Calculated properties

At the HSE06 hybrid DFT level, Ag3Hf2F14 (C2/m) shows a calculated Eg^dir of 2.79 eV.

According to HSE06 hybrid DFT, monoclinic Gd2MoO6 has a calculated Eg^dir of 3.46 eV. Experimentally, Gd2MoO6 (C2/c) has a band gap of 3.28 eV (powder, absorption edge from reflection spectrum).

At the r2SCAN meta-GGA level, Mg2HgZnS4 (I-42m) shows a calculated Eg^dir of 2.18 eV.

At the HSE06 hybrid DFT level, NaBiTi2O6 (R3) shows a calculated Eg^dir of 4.14 eV. Experiment gives NaBiTi2O6 (alloy, R3c) a band gap of 3.26 eV (diffuse reflectance).

At the HSE06 hybrid DFT level, BaGa2SiS6 (P1) shows a calculated Eg^dir of 4.03 eV, a density ρ of 3.52 g/cm³ and an energy above the lowest-energy combination of other phases of 5 meV/atom. As measured, BaGa2SiS6 (trigonal, R3) has a band gap of 3.75 eV and a density of 3.622 g/cm³ (calculated from lattice parameters, X-ray).

At the HSE06 hybrid DFT level, Bi3SbS6 (P21/m) shows a calculated Eg^dir of 1.65 eV, a density ρ of 5.77 g/cm³ and an energy above the lowest-energy combination of other phases of 25 meV/atom.

At the HSE06 hybrid DFT level, MgGa2Te4 (I-4) shows a calculated Eg^dir of 2.44 eV.

According to HSE06 hybrid DFT, YIn(PO4)2 (I-4m2) has a calculated Eg^dir of 5.29 eV.